We ran HSE03 on the magnesium oxide MgO (space group Fm-3m, no. 225) and found that its calculated smallest direct gap is 6.159 eV. In the lab, it shows a band gap of 7.5 eV (rocksalt, approximate value).
When HfZr3Se8 (space group P-43m) (at 1 GPa) is calculated with HSE06@PBE, the calculated smallest direct gap is 1.515 eV.
When ordered Ga0.2Al0.8P0.6As0.4 (space group Imm2, no. 44) is calculated with rSCAN, the calculated smallest direct gap is 1.791 eV.
We ran PBEsol on Ga2CS (space group R3m, no. 160) (uniaxial strain ∥ [0001]: -1%) and found that its calculated smallest direct gap is 1.171 eV.
We ran HSE06 on Sn2Si3Ge5 (space group C2) and found that its calculated smallest direct gap is 1.477 eV.
We ran PBE0 on HfSn3O8 (space group Pm) (-0.8% uniaxial strain along [100]) and found that its calculated smallest direct gap is 4.700 eV.
When SnHf2SiO8 (space group Immm) is calculated with PBE0@PBE, the calculated smallest direct gap is 4.673 eV.
When trigonal Se is calculated with r2SCAN+D3(BJ), the calculated smallest direct gap is 1.298 eV. Measurements on it find a smallest direct gap of 1.95 eV (at an unstated temperature).